DFT results

At the HSE level, Gd₃RbK₂S₆ (C2/m, no. 12) shows a volume of 27.2 Å³ per atom.
At the PET-MAD-S 1.6+D3(BJ) (machine-learned potential) level, YNiSb (F-43m) (-3.6% biaxial strain in the (001) plane) shows a volume of 19.6 Å³ per atom. In the lab, unstrained YNiSb (F-43m) shows a volume of 20.96 Å³/atom (diffraction).
According to GGA-PBEsol, HfZr$_3$Ti$_2$N$_6$ (P$\bar{3}$m1) has a volume of 10.9 Å³ per atom.
According to CHGNet 0.3.0 (machine-learned potential), AuIn2 (Fm-3m) (+0.75% uniaxial strain along [110]) (remark: without LO-TO splitting) has an ω$_{max}$(Γ) of 67 1/cm.